Calculated properties

GGA-PBE predicts that the (010) CoFe surface in No. 65 (8.1 Å thick film) has a mean distance to the nearest neighbour of 2.420 Å, a distance between the film's outermost nuclei of 6.203 Å and a shortest distance between two atoms of 2.380 Å.

GGA-PBEsol gives GeSb2Se4 in No. 166 a lattice constant a of 3.868 Å and a lattice constant c of 38.02 Å.

GGA-PBE gives Nb3C2N in No. 182 a volume of 11.2 Å³/atom.

GGA-PBE gives TiSiC2 in P3m1 a calculated widest gap near the Fermi level of 0.838 eV and a calculated gap between filled and empty levels of 0.838 eV.

GGA-PBEsol predicts that Li4Ga4Si3Ge in No. 215 has a density of 3.774 g/cm³, a mean distance to the nearest neighbour of 2.542 Å, a lattice constant a of 5.886 Å, a mean distance from Si to its 4 nearest neighbours of 2.542 Å and a mean distance from Ge to its 4 nearest neighbours of 2.569 Å.

GGA-PBE predicts that a two-dimensional (2D) nanosheet of BaZrPCl (remark: doubtful) has an ionization potential of 3.76 eV.

GGA-PBEsol gives Na3LiC2O6 in No. 8 (remark: doubtful: the cell and its end members may not have kept one structure) an energy of mixing from Na2CO3 and Li2CO3 in the C2/m structure of 24.54 meV/atom.

PBE+D3(BJ) gives neutral V_{B} (site 2 of 3) in GaAl2B3N6 in No. 8 (36-atom host supercell) a mean outward shift of the defect site's first shell of neighbours of 0.290 Å and a largest shift of a host atom of 0.409 Å.

GGA-PBE gives a sheet of GeSb2SeTe3 (remark: doubtful) an ionization potential of 5.67 eV.

GGA-PBEsol predicts that the (11-20) SrCd2Sb2 surface in No. 164 (7.1 Å thick film) has a calculated smallest direct gap of 0.362 eV.

HSE06@PBE predicts that the (0001) lutetium oxyfluoride surface in No. 166 (12.4 Å thick film) has an ionization potential of 7.86 eV.

HSE gives VMoO5 in P4/n a magnetic moment of 0.14 μB/atom.

r²SCAN+D3(BJ) predicts that chalcopyrite cadmium tin phosphide in No. 122 has a hole mass (harmonic mean over directions) of 0.157 m_e, a shear modulus (Hill average) of 31.62 GPa, a Young's modulus (Hill average) of 82.08 GPa, an elastic constant C11 of 94.99 GPa, an elastic constant C12 of 53.54 GPa and an elastic constant C13 of 54.77 GPa.

GGA-PBEsol predicts that HZO in No. 7 has a lattice constant a of 5.027 Å, a lattice constant b of 5.230 Å and a lattice constant c of 5.048 Å.

LDA predicts that the (10-11) RhCo surface in No. 166 (9.0 Å thick film) has a magnetic moment of 0.87 μB/atom.

r²SCAN predicts that the (111) calcium fluoride surface in No. 225 (15.6 Å thick film) has an electron affinity of 0.85 eV.

GGA-PBEsol predicts that Al7InP4As2Sb2 in No. 8 has a formation energy of -0.33 eV/atom.

Measurements on Ga2S3 (Cc) find an optical gap of 3.44 eV (α, monoclinic). AM05 predicts that alpha′-gallium sesquisulfide in No. 9 has a calculated smallest direct gap of 1.614 eV.

In experiments on HZn2PO5 (P-1), the volume is 10.82 Å³/atom (diffraction). MACE-MPA-0 (machine-learned potential) gives tarbuttite (HZn2PO5) a volume of 11.4 Å³/atom.

r²SCAN predicts that Ta3NbN4 in No. 6 has a density of states within about 0.4 eV of the Fermi level of 0.268 states/eV per atom.

GGA-PBEsol predicts that Y2TaNbO8 in No. 5 has a longitudinal speed of sound in a polycrystal of 6.218 km/s, a transverse speed of sound in a polycrystal of 3.312 km/s and an elastic Debye temperature of 480.3 K.

GGA-PBE gives the (001) tin(IV) sulfide surface in No. 227 (10.3 Å thick film) (remark: doubtful: it includes the strain energy of another functional's geometry) a surface energy of 0.28 J/m2.

MACE-MPA-0 (machine-learned potential) gives CoNi4Si10 in No. 71 a formation energy of -0.39 eV/atom.

MACE-MPA-0 (machine-learned potential) predicts that the (001) beta-diantimony tetroxide surface in No. 15 (14.3 Å thick film) has a surface energy of 1.19 J/m2.

EAM (force field) gives the (100) CuAl6 surface in No. 12 (5.6 Å thick film) a surface energy of 0.96 J/m2.

LDA gives the (100) surface of Ge4Si in C2/m (5.7 Å film, hydrogen-capped) an electron affinity of 3.50 eV.

GGA-PBE predicts that P_{Ge} (next to 4 Si) in SnSi4Ge5 in No. 8 (on 1 of 15 sublattice sites) (remark: doubtful: it includes the strain energy of another functional's geometry) has a substitution energy of 0.51 eV.

Experiment gives Al2O3 (amorphous) an electron affinity of 3 eV. AM05 predicts that the (001) theta-aluminum oxide surface in No. 12 (10.9 Å thick film) has an electron affinity of 3.82 eV.

GGA-PBE gives titanium orthosilicate in No. 150 a volume of 19.1 Å³/atom.

LDA predicts that a two-dimensional (2D) nanosheet of chromium thiophosphate in No. 12 (1 ML) has an ionization potential of 5.64 eV.

LDA predicts that the (010) WMoGeSi3 surface in No. 38 (4.6 Å thick film) has a calculated band gap of 0.00 eV.

Experiment gives AuGa (B31) a band gap of 0 eV (a metal, no gap). GGA-PBEsol gives AuGa in No. 5 a calculated band gap of 0.00 eV.